Calculated properties

In1 Mg1 Sc3(001) surface (#63), 9.3 Å slab by PBEsol -> calculated bandgap energy 0.00 eV
O1 Zn1 (#160), neutral missing zinc atom (VZn) (site 3 of 3), oxygen-rich, 24 atoms/cell by r²SCAN+D3(BJ) -> defect formation enthalpy ΔH$_f$ 2.86 eV
Cu3 Ga4 Ge1 La2 (#115), neutral germanium-on-copper antisite (GeCu) (4-fold site), supercell of 40 atoms by LDA -> DOS near E$_F$ (about ±0.4 eV) 0.364 states/eV per atom
Ir1 Sc1 Y1 Zn1(110) surface (#216), 7.1 Å slab by vdW-DF3-opt1 (remark: doubtful: it includes the strain energy of another functional's geometry) -> E$_{surf}$ 1.37 J/m^2
Au2 Sb1 Te1(11$\bar{2}$0) surface (#166), 4.0 Å slab by LDA (remark: doubtful) -> DOS near E$_F$ (about ±0.2 eV) 0.436 states/eV per atom
Hf3 Ni1 Ru2(110) surface (#123), 9.0 Å slab by PBEsol -> DOS near E$_F$ (about ±0.2 eV) 0.811 states/eV per atom
Co1 Ni2 Pd1 Te6 (#146), manganese-for-nickel substitution (MnNi) (next to 1 Pd and 6 Te), site fraction 1/6 by r²SCAN (remark: doubtful: it relaxed to a cell whose proportions differ from the given one's by over 8%) -> substitutional energy -0.35 eV
Ca1 Co4 P2 (#136), yttrium-for-calcium substitution (YCa), site fraction 1/4 by HSE06 -> DOS near E$_F$ (about ±0.4 eV) 0.477 states/eV per atom
Pd3 Si4 Sr2 Zn1 (#21), lead-for-silicon substitution (PbSi) (site 3 of 3), site fraction 1/12 by MACE-MPA-0 (machine-learned potential) -> substitutional energy 0.29 eV
Cr1 Nb3 (#225) by WC -> DOS near E$_F$ (about ±0.2 eV) 1.283 states/eV per atom, average electron speed at the Fermi level 4.783 10⁵ m/s
ordered Mn$_3$Ge$_{0.5}$Sn$_{0.25}$Si$_{0.25}$ (#202) by PBEsol -> DOS near E$_F$ (about ±0.4 eV) 1.360 states/eV per atom, spin polarization near E$_F$ 35.35 %, G$_{VRH}$ 67.03 GPa, Hill-averaged Young's modulus 183.0 GPa, largest normal-mode wavenumber at the simulation cell's Brillouin-zone center 417.4 cm⁻¹, largest local magnetic moment (spin contribution) 0.829 μB
Cu3 P8 Si1 Sn3 Zn1 (#5) by PET-MAD-S 1.6 (machine-learned potential) -> G$_{VRH}$ 27.42 GPa, Hill-averaged Young's modulus 73.40 GPa, largest normal-mode wavenumber at the simulation cell's Brillouin-zone center 403.3 cm⁻¹, E$_{mix}$ (ref. Zn$_4$Sn$_3$SiP$_8$ and Cu$_4$Sn$_3$SiP$_8$, both C2) 10.80 meV/atom, Voigt-Reuss-Hill Poisson ratio ν$_{VRH}$ 0.338, polycrystalline longitudinal sound velocity 5.004 km/s
S1 Se1 Sn1 (#160), neutral missing sulfur atom (VS) (site 2 of 2), supercell of 24 atoms by vdW-DF-C09 -> calculated largest E$_g$ near the Fermi energy 0.355 eV, calculated E$_{LUMO}$ − E$_{HOMO}$ 0.355 eV [experiment: S1 Se1 Sn1 (alloy, P-3m1): band gap 1.59 eV (nanostructure, diffuse reflectance)]
Ag1 In2 Sb1 Te2 (#119) by BEEF-vdW -> G$_{VRH}$ 13.31 GPa, Hill-averaged Young's modulus 35.14 GPa, Voigt-Reuss-Hill Poisson ratio ν$_{VRH}$ 0.320, polycrystalline longitudinal sound velocity 3.053 km/s, transverse elastic wave velocity in the polycrystal 1.571 km/s, Debye temperature Θ$_D$ from the average sound velocity 157.7 K
BaPtNiAl5 (Imm2), (100) surface, 10.3 Å film by SOGGA -> DOS near E$_F$ (about ±0.2 eV) 0.561 states/eV per atom
Mg2Sc2MnS6 (C2/m) by HSE06 -> shortest nearest-neighbor distance 2.511 angstrom
RbHgBiBr6 (P312), (11-20) surface, 11.0 Å film by HSE06 -> CBM depth below vacuum 3.50 eV
ordered Li$_2$S$_{0.5}$Se$_{0.5}$(101) surface (#123), 6.7 Å slab by LDA -> ionization energy 4.80 eV
Bi1 Na1 O6 Zr2 (#12), neutral missing oxygen atom (VO) (3-fold site), supercell of 30 atoms by HISS -> calculated largest E$_g$ near the Fermi energy 2.733 eV, calculated E$_{LUMO}$ − E$_{HOMO}$ 2.733 eV
ilmenite-type NaMnCl$_3$(10$\bar{1}$1) surface, 10.8 Å slab by r²SCAN -> ionization energy 5.87 eV
Ag3 Sc2(110) surface (#139), 4.9 Å slab by PBEsol -> E$_{vac}$ − E$_F$ 3.86 eV
ordered Hf$_{0.5}$Ti$_{0.5}$S$_{0.5}$Se$_{1.5}$ (#6) by rVV10 -> DOS near E$_F$ (about ±0.2 eV) 0.157 states/eV per atom
stannite-type Cu$_2$CdSiTe$_4$, zinc-for-copper substitution (ZnCu), site fraction 1/8 by PET-OMAD-S (machine-learned potential) -> substitutional energy -0.20 eV
Cu1 Ge2 Zr1 (#129), silver-for-copper substitution (AgCu), site fraction 1/8 by r²SCAN -> length of lattice vector a 3.795 angstrom, cell length c 9.277 angstrom, mean dopant-site bond length (CN = 8) 2.639 angstrom, ΔV$_{atom}$/V$_{atom}$ 1.220 %